{"compound": "Bi(CO3)F", "space_group": "Amm2", "method": "rev-vdW-DF2", "heat of formation [eV atom⁻¹]": -1.67}
{"compound": "Be7B", "space_group": "Fm-3m", "method": "DFT-PBEsol", "mass density [g/cc]": 2.02, "energy relative to competing phases [meV/atom]": 236, "Fermi-level density of states [per eV per atom]": 0.25}
{"compound": "Pd4GaTh2O3", "space_group": "I4/mmm", "method": "DFT-r2SCAN", "shear modulus μ [GPa]": 55, "Young's modulus [GPa]": 148}
{"compound": "SrZnO2", "space_group": "Cmcm", "method": "DFT-r2SCAN", "remark": "without LO-TO splitting", "top zone-centre optical mode [cm-1]": 657}
{"compound": "rock-salt MgO", "system": "temperature: 300", "method": "Boltzmann equation in PBEsol", "average phonon thermal conductivity at 300 K from Boltzmann transport with the PBEsol functional [W/(m·K)]": 53.65, "smallest eigenvalue of κ_lat (PBEsol, phonon BTE, T = 300 K) [W/(m·K)]": 53.65, "lattice thermal conductivity anisotropy κ_max/κ_min at 300 K (PBEsol, BTE)": 1.00, "mean frequency-normalised phonon broadening at 300 K from Boltzmann transport with the PBEsol functional [%]": 0.77, "ratio of off-diagonal to total phonon thermal conductivity at 300 K in a PBEsol BTE calculation [%]": 0.42, "expt.": "thermal conductivity = 38 W/(m K) (ceramic, 298 K)"}
{"compound": "AgSbTe2", "space_group": "R3m", "method": "r2SCAN+rVV10", "net magnetic moment μ [μB per atom]": 0.00}
{"compound": "MnAl2Sb2Te", "space_group": "P3m1", "method": "r2SCAN+rVV10", "heat of formation [eV atom⁻¹]": -0.32}
{"compound": "BeSiS3", "space_group": "C222", "system": "bands: hse06, direction: fastest, kelvin: 300, field: 20, length: 50", "method": "ensemble Monte Carlo (on r2SCAN's valleys corrected by HSE06)", "electron drift mobility in the field direction from Monte Carlo simulation [cm²/(V s)]": 360}
{"compound": "A15 Nb3Si", "space_group": "Pm-3n", "method": "DFT-r2SCAN", "heat of formation [eV atom⁻¹]": -0.41}
{"compound": "Ag2MgGeO4", "space_group": "I-4", "method": "DFT-r2SCAN", "mass density [g/cc]": 5.70, "energy relative to competing phases [meV/atom]": 42, "cohesive energy [eV atom⁻¹]": 4.32}
{"compound": "Mg17HgSi9", "space_group": "R3", "system": "temperature: 300, bands: hse06, carriers: holes, doping: 19", "method": "phonons at Γ and the response to a field (r2SCAN)", "static dielectric constant εs (AMSET input)": 23.4, "effective polar phonon frequency in energy units [meV]": 34}
{"compound": "PoTe", "space_group": "P-3m1", "method": "r2SCAN+rVV10", "cell volume per atom [Å³ per atom]": 35.6}
{"compound": "GaAl4N5", "space_group": "Imm2", "method": "DFT-r2SCAN", "net magnetic moment μ [μB per atom]": 0.00}
{"compound": "NdCoC2", "space_group": "Amm2", "method": "DFT-r2SCAN", "cell volume per atom [Å³ per atom]": 13.0}
{"compound": "NaHf4S7", "space_group": "R3m", "method": "r2SCAN+rVV10", "mass density [g/cc]": 6.48, "energy relative to competing phases [meV/atom]": 70, "cohesive energy [eV atom⁻¹]": 5.83, "Fermi-level density of states [per eV per atom]": 0.25}
{"compound": "Pd2AgAu2", "space_group": "Cmmm", "method": "DFT-r2SCAN", "mass density [g/cc]": 14.49, "energy relative to competing phases [meV/atom]": -1, "cohesive energy [eV atom⁻¹]": 3.68, "Fermi-level density of states [per eV per atom]": 0.29}
{"compound": "Rb3Zn4As4Br", "space_group": "P4/mmm", "method": "DFT-r2SCAN", "300 K resistivity of 8-nm-wide square nanowires calculated with the r²SCAN functional [μΩ-cm]": 31.0}
{"compound": "CuIn7Se10", "space_group": "P1", "method": "DFT-HSE06", "calculated energy band gap [eV]": 1.40}
{"compound": "NaAsSeS", "space_group": "Cc", "method": "r2SCAN+rVV10", "bulk modulus K [GPa]": 21}
{"compound": "Na4In3AlTe8", "space_group": "Cc", "method": "r2SCAN+rVV10", "calculated energy band gap [eV]": 1.70}
{"compound": "CsKIn2Sb8", "space_group": "Pmn21", "method": "r2SCAN's bands fitted to HSE06's (with spin-orbit coupling)", "energy gap Eg of the band structure used, at the HSE06+SOC level [eV]": 0.60}
{"compound": "Mn2Al", "space_group": "I4/mmm", "method": "DFT-r2SCAN", "heat of formation [eV atom⁻¹]": -0.19}
{"compound": "MgAl2Se4", "space_group": "R-3m", "method": "r2SCAN+rVV10", "bulk modulus K [GPa]": 36}
{"compound": "Lu2O3", "space_group": "R-3c", "system": "temperature: 300", "method": "Boltzmann equation in the hybrid HSE06", "mean phonon thermal conductivity at 300 K from Boltzmann transport with the HSE06 hybrid functional [W/(m·K)]": 14.75, "smallest principal value of the HSE06 BTE lattice thermal conductivity tensor at 300 K [W/(m·K)]": 14.45, "HSE06 Boltzmann-transport lattice thermal conductivity anisotropy (highest/lowest direction) at 300 K": 1.03, "HSE06-BTE average phonon linewidth normalized by frequency at 300 K [%]": 1.77, "HSE06 BTE fraction of phonon thermal conductivity arising from intermode tunneling at 300 K [%]": 1.87, "expt.": "Lu2O3 (Ia-3): thermal conductivity = 12.5 W/(m K) (295 K)"}